At the DFT (PBEsol) level, rock-salt YBi (remark: doubtful: the k-mesh, or the interpolation on it, may be too coarse) shows an α_V/3 (300 K) of 11.34 ppm/°C and an overall Grueneisen parameter (T = 300 K) of 1.525.

According to SCAN, InB3P4 (I-42m) has a direction-averaged hole mass m_h (harmonic mean) of 0.264 m₀.

According to HSE06@PBE, NaInSe2 (R-3m) (at 2 GPa) has a theoretical min. direct gap of 2.119 eV.

At the PBEsol+D3 level, MgZnSe2 (P3m1) (-1% biaxial strain in the (0001) plane) shows a theoretical energy gap of 1.87 eV.

At the DFT (PBEsol) level, zinc-blende BeS (F-43m) shows an average lattice thermal conductivity at 300 K of 183.3 W/(m·K) and an isotopically pure lattice thermal conductivity κ_pure at 300 K, averaged over x, y and z of 203.1 W/(m·K).

At the DFT (PBEsol) level, CsAu3Te2 (P-3m1) (on the lattice of CsAu3Se2) shows a theoretical energy gap of 0.85 eV.

At the DFT (r2SCAN) level, 4H-Ag (P6_3/mmc) (external pressure of 2.5 GPa) shows a ρλ figure of merit for basal-plane transport of 8.452 10⁻¹⁶ Ω m² and an out-of-plane (c-axis) ρλ product of 8.682 10⁻¹⁶ Ω m².

Experiment gives Li3Sb (Fm-3m) at ambient pressure a volume of 17.64 Å³/atom (diffraction). According to PBE+D3(BJ), Li3Sb (Fm-3m) (at 1.5 GPa) has an average volume per atom of 15.6 Å^3/atom.

At the DFT (PBEsol) level, zinc-blende GaAs (F-43m) (ε_biax = +3% in the (111) plane) shows a strain energy of 18.67 meV/atom and a mean in-plane stress σ_∥ (positive = tensile) of 4.128 GPa.

At the DFT (PBEsol) level, fluorite-type LuH2 shows an electronic density of states near the Fermi level (within about 0.2 eV) of 0.191 states/eV per atom, a ⟨v_F⟩ of 7.207 10⁵ m/s, a Drude plasma energy ħω_p averaged over directions of 5.134 eV and a ρ × λ (directional average) of 13.74 10⁻¹⁶ Ω m².

Experimentally, Ir2P (Fm-3m) has a volume of 14.19 Å³/atom (diffraction). At the DFT (r2SCAN) level, antifluorite Ir2P shows an average volume per atom of 14.3 Å^3/atom.

At the SevenNet-l3i5 (machine-learned potential) level, TaNbC (P3m1) shows a Voigt–Reuss–Hill shear modulus of 89.30 GPa, an isotropic Young's modulus in the Voigt–Reuss–Hill (VRH) scheme of 237.8 GPa, a second-order elastic constant C11 of 352.2 GPa, a second-order elastic constant C12 of 146.3 GPa, a second-order elastic constant C13 of 175.9 GPa and a second-order elastic constant C33 of 437.5 GPa.

At the PET-OMAD-S (machine-learned potential) level, SnSiGe2 (P-4m2) shows a bulk modulus B of 60 GPa.

At the PET-OMAD-S (machine-learned potential) level, K3NaI4 (Pm-3m) shows an aggregate shear-wave velocity V_S of 1.358 km/s and a Debye temperature from elastic wave velocities of 131.3 K.

In experiments on Y (P63/mmc) at ambient pressure, the resistivity is 72.5 μΩ cm (in the basal plane, 295 K, handbook value) and the resistivity is 35.5 μΩ cm (along c, 295 K, handbook value). In experiments on Y (α, P63/mmc) at ambient pressure, the electron–phonon coupling constant is 0.3. According to DFT (PBEsol), hcp Y (external pressure of 3 GPa) has a phonon-limited basal-plane resistivity at 300 K of 72.67 μΩ cm, a phonon-limited electrical resistivity ρ_c at 300 K of 34.66 μΩ cm, an electron-phonon interaction constant lambda of 0.833 and an electron mean free path (EMFP) at 300 K of 1.877 nm.

According to DFT (PBEsol), AlBN2 (R3m) (+3% biaxial strain in the (0001) plane) has an aggregate shear-wave velocity V_S of 5.891 km/s and a Debye temperature from elastic wave velocities of 953.6 K.